Calculated properties

With DFT (r2SCAN), we obtain for intermetallic Ti4In3 (#191) a V/N of 19 Å^3/atom.
Calculations on the tantalum niobium cobalt germanide TaNb3Co4Ge4 (#215) with DFT (r2SCAN) yield a highest zone-center phonon frequency of the computed cell of 314.6 cm-1 and a mixing energy relative to NbCoGe and TaCoGe in the F-43m structure of -0.252 meV/atom.
Calculations on Ge5Si2C (Cmm2) (at 16 GPa) with GFN1-xTB (tight binding) yield an electronic density of states near the Fermi level (within about 0.2 eV) of 0.093 states/eV per atom.
With DFT (r2SCAN), we obtain for Ag2ZnSiSe4 (#31) a formation energy per atom of -0.5 eV/atom.
With DFT (PBEsol), we obtain for K4InI3Br2 (#12) (+3% strain applied along the [010] axis) a calculated min. direct gap of 2.646 eV.
Calculations on the cesium lithium zinc fluoride CsLiZnF6 (#149) with DFT-LDA (remark: doubtful: it relaxed to a cell whose proportions differ from the given one's by over 8%) yield a lowest optical-branch frequency at the BZ center (negative for an imaginary mode) of 77.26 cm-1.
With HISS, we obtain for H2As2ZrO6 (P-3) a calculated E_gap of 7.1 eV.
With hybrid DFT (HSE06), we obtain for KPN2 (Fd-3m) (on the lattice of RbPN2) a calculated E_gap of 3.7 eV.
With r2SCAN+D3(BJ), we obtain for Au2Br3Cl (#6) a formation energy per atom of -0.3 eV/atom.
Calculations on the lanthanum aluminum carbide LaAl2C2 (#164) with hybrid DFT (HSE06) yield a V/N of 14 Å^3/atom.
Calculations on the gallium aluminum nitride Ga5AlN6 (#65) (biaxially strained by +2% in the (001) plane, cell otherwise fixed) with hybrid DFT (HSE06) yield a calculated E_gap of 1.8 eV.
Calculations on the cesium vanadium chloride CsVCl6 (#148) with DFT (PBEsol) (remark: doubtful) yield an ε(0) of 13.
With DFT (r2SCAN), we obtain for SnGeSi2O8 (P2/m) a V/N of 9 Å^3/atom.
With SevenNet-l3i5 (machine-learned potential), we obtain for zinc blende aluminium nitride (under biaxial strain of +2% in the (001) plane) a V/N of 11 Å^3/atom. When unstrained AlN (P63mc) is measured, the volume is 10.43 Å³/atom (diffraction).
Calculations on Cu4TiTe4 (I-42m) with HISS yield a bulk modulus B0 of 49 GPa.
Calculations on the cesium rubidium iridium sulfide CsRb2Ir3S6 (#8) with r2SCAN-L (remark: doubtful: it includes the strain energy of another functional's geometry) yield a formation energy per atom of -0.8 eV/atom.
With hybrid DFT (HSE06), we obtain for MgBiO3 (R-3) (+2% biaxial strain in the (10-10) plane, other dimensions held) a calculated min. direct gap of 2.128 eV, an E_strain of 10.24 meV/atom and a mean in-plane stress (negative in compression) of 5.873 GPa.
With PET-OMat-S (machine-learned potential), we obtain for Al3P2As (#44) (under 1 GPa) a V/N of 21 Å^3/atom.
Calculations on LiMg2GaS4 (I-42m) with DFT (PBEsol) yield a bulk modulus B0 of 51 GPa.
Calculations on intermetallic Y3Cd2Ag (#123) with DFT (PBEsol) yield an intrinsic resistivity at 300 K of 50 uOhm cm.
Calculations on the indium gallium phosphide InGa3P4 (#6) with DFT-LDA yield a V/N of 21 Å^3/atom.
Calculations on AlB3Sb4 (Cm) with DFT (r2SCAN) yield a formation energy per atom of 0.3 eV/atom.
With vdW-DF3-opt1, we obtain for kiddcreekite (Cu6SnWS8) a V/N of 19 Å^3/atom.
Calculations on Heusler MnCo2Sn with DFT (r2SCAN) yield an electronic density of states near the Fermi level (within about 0.2 eV) of 0.434 states/eV per atom, a Fermi velocity averaged over the Fermi surface of 4.862 10⁵ m/s, a spin polarisation in the vicinity of the Fermi level of 17.65 % and a max. atomic spin moment ms of 3.466 Bohr magnetons. As measured, it has an ordered moment of 3.6 μB (L2_1, for Mn).